Computed values

Formula & Symmetry & lab value & Theory & Result \\
\hline
Ti4TaN4 & I4/m & - & r²SCAN & density 7.44 g/cm^3; signed distance to the hull of all other phases (positive above) 41 meV/atom; cohesive energy 6.78 eV per atom; Fermi-level density of states 0.40 per eV per atom \\
Sc2Ti6N7 & P4332 & - & r²SCAN & shear modulus 164 GPa; Young's modulus E 397 GPa \\
ThZrO4 & P21 & - & HSE & calculated energy band gap 5.7 eV \\
Cs2Ti2O5 & C2/m & - & r2SCAN+U+rVV10 & enthalpy of formation -2.9 eV per atom \\
Bi2S3 & P21/c & Bi2S3 (Pnma): Young's modulus 41.5 GPa & r2SCAN+rVV10 & shear modulus 14 GPa; Young's modulus E 36 GPa \\
ThGeSe3 & P21/m & - & r2SCAN+D4 & density 6.96 g/cm^3 \\
Al8OsW11O48 & P1 & - & r²SCAN & density 5.12 g/cm^3; signed distance to the hull of all other phases (positive above) 30 meV/atom; cohesive energy 6.34 eV per atom \\
TbNiRhAs2 & P4/nmm & - & r²SCAN & bulk modulus 148 GPa \\